Simulation summary

At the HSE06 level, AcHgO6I [P312, trigonal] (+1.5% (0001) biaxial strain) shows a theoretical band gap E_g of 2.97 eV.

According to r²SCAN, AgBC4PN3 [R3m] has a V/N of 20.4 Å^3/atom.

According to r2SCAN+D3(BJ)-ATM, ZnSiS3 [R-3] has a harmonic mean of the directional hole effective masses of 0.587 m_e.

At the PBEsol level, RbYS2 [P6_3/mmc, hexagonal] (+2.25% (10-10) biaxial strain) shows a V/N of 27.2 Å^3/atom. Experimentally, unstrained RbYS2 (R-3m) has a volume of 26.95 Å³/atom (302 K, diffraction).